Pd2Ni [I4/mmm] (FM) was studied in rVV10, where its average volume per atom equals 14.3 Å³/atom.

CaZrN2 [I41/amd] was studied in HSE06 hybrid DFT, where its calculated smallest valence-to-conduction band gap at the same k-point equals 0.934 eV.

MnTe2 [Pnnm] was studied in PBEsol+SOC, where its electronic density of states near the Fermi level (within about 0.2 eV) equals 0.364 states/eV per atom, its maximum spin magnetic moment on a single atom equals 1.522 μB and its maximum absolute local orbital moment equals 0.031 μB. In experiments on MnTe2 (Pa-3), the ordered moment is 4.28 μB (for Mn, 4 K, neutron diffraction).

Within r2SCAN+D3(BJ), Pb4H6Cl10Si4 [P-1] is found to have a distance from Cl to its farthest first-shell neighbor of 2.073 Å.

ordered Ga0.5Al0.5P0.625As0.375 [Pmm2] (at a pressure of 4 GPa) was studied in r2SCAN meta-GGA, where its lattice parameter a equals 3.865 Å, its b-axis lattice constant equals 7.731 Å, its lattice constant c equals 10.90 Å, its density ρ equals 3.909 g/cc, its mean nearest-neighbour distance equals 2.351 Å and its shortest As–neighbor distance in the first coordination shell equals 2.398 Å.

Within MACE-MPA-0 (machine-learned potential), CoNiCu [P3m1] is found to have a G_VRH of 80.06 GPa, a modulus of elasticity (Hill average) of 207.9 GPa, a total energy with respect to the P4/nmm structure of 94.17 meV/atom, a ν_H of 0.299, a longitudinal wave velocity of the polycrystalline aggregate of 5.596 km/s and a v_t (polycrystal) of 2.998 km/s.

Within r2SCAN meta-GGA, MnTe [P42/mnm] (remark: not the ground state) is found to have a formation enthalpy of -0.52 eV atom⁻¹. Measurements on MnTe (P63/mmc) find a formation enthalpy of -109 kJ/mol (at 298 K, from electromotive forces at 300–450 K).

Rh2O3(II)-type Fe2O3 [Pbcn] (-1.5% biaxial strain in the (100) plane) was studied in rigid-ion Morse (force field), where its average volume per atom equals 9.1 Å³/atom. Experimentally, unstrained Fe2O3 (R-3c) has a volume of 10.04 Å³/atom (diffraction).

SmSb2O4Cl [P4/mmm] was studied in SevenNet-l3i5 (machine-learned potential), where its wavenumber of the lowest-lying optical phonon at the Brillouin zone centre (negative if imaginary) equals 56.38 1/cm.

Mo7Ni [P2/m] was studied in MACE-MPA-0 (machine-learned potential), where its wavenumber of the lowest-lying optical phonon at the Brillouin zone centre (negative if imaginary) equals 44.13 1/cm.

Within r2SCAN meta-GGA, PbCd2ZnSe4 [Cm] (-0.8% biaxial strain in the (010) plane) is found to have a calculated band-gap energy of 0.59 eV.

Within PET-OMat-S (machine-learned potential), corundum-type Ga2O3 (+4.5% shear deformation between [11-20] and [1-100]) is found to have a strain energy E_s of 6.109 meV/atom and a shear stress τ of 4.330 GPa.